First-principles data

crystal	symmetry	system	experiment	theory	result
indium metal	No. 139	at 2 GPa	In (I4/mmm) at ambient pressure: C13 = 40.5 GPa (single crystal, 293 K), Poisson's ratio = 0.45 (298 K), longitudinal speed of sound = 2.56 km/s (polycrystal, 293 K), transverse speed of sound = 0.74 km/s (293 K); In (tetragonal, I4/mmm) at ambient pressure: C33 = 45.15 GPa (single crystal, 300 K, adiabatic), C44 = 6.53 GPa (single crystal, 300 K, adiabatic)	DFT (PBEsol)	elastic constant C13 51.77 GPa; elastic constant C33 59.74 GPa; elastic constant C44 9.74 GPa; Poisson's ratio (Hill average) 0.428; longitudinal speed of sound in a polycrystal 2.912 km/s; transverse speed of sound in a polycrystal 1.035 km/s
AlB2-type TaB2	P6/mmm	at 3 GPa	-	DFT (PBEsol)	elastic constant C13 221.1 GPa; elastic constant C33 502.6 GPa; elastic constant C44 236.0 GPa; Poisson's ratio (Hill average) 0.226; longitudinal speed of sound in a polycrystal 7.089 km/s; transverse speed of sound in a polycrystal 4.216 km/s
WAlN₂	No. 156	-	-	DFT (PBEsol)	elastic constant C13 160.2 GPa; elastic constant C33 577.8 GPa; elastic constant C44 70.72 GPa; Drude plasma energy (mean over directions) 3.464 eV; Drude plasma energy (in the basal plane) 3.216 eV; Drude plasma energy (along c) 3.912 eV
MgZn₂Se₃	No. 119	-	-	DFT (PBEsol)	elastic constant C13 49.17 GPa; elastic constant C33 79.45 GPa; elastic constant C44 29.58 GPa; Poisson's ratio (Hill average) 0.330; longitudinal speed of sound in a polycrystal 4.395 km/s; transverse speed of sound in a polycrystal 2.212 km/s
VTaO₄	No. 119	-	-	DFT (PBEsol)	elastic constant C13 131.0 GPa; elastic constant C33 153.1 GPa; elastic constant C44 37.07 GPa; Poisson's ratio (Hill average) 0.363; longitudinal speed of sound in a polycrystal 5.993 km/s; transverse speed of sound in a polycrystal 2.782 km/s
NbTaW₂	No. 123	-	-	DFT (PBEsol)	elastic constant C13 191.9 GPa; elastic constant C33 400.2 GPa; elastic constant C44 72.17 GPa; Poisson's ratio (Hill average) 0.355; longitudinal speed of sound in a polycrystal 4.788 km/s; transverse speed of sound in a polycrystal 2.272 km/s
Cd₂SSe	No. 115	-1.6% biaxial strain in the (001) plane	-	DFT (PBEsol)	elastic constant C13 52.83 GPa; elastic constant C33 76.65 GPa; elastic constant C44 22.96 GPa; energy relative to the unstrained cell 2.061 meV/atom; mean in-plane stress, positive in tension -0.802 GPa; Poisson's ratio (Hill average) 0.377
D022 TiAl3	I4/mmm	-	C13 = 45.5 GPa (tetragonal, single crystal), C33 = 217.5 GPa (tetragonal, single crystal), C44 = 92 GPa (tetragonal, single crystal), Poisson's ratio = 0.196 (ultrasonic pulse echo)	DFT (PBEsol)	elastic constant C13 48.46 GPa; elastic constant C33 227.0 GPa; elastic constant C44 98.02 GPa; Poisson's ratio (Hill average) 0.176; longitudinal speed of sound in a polycrystal 8.261 km/s; transverse speed of sound in a polycrystal 5.179 km/s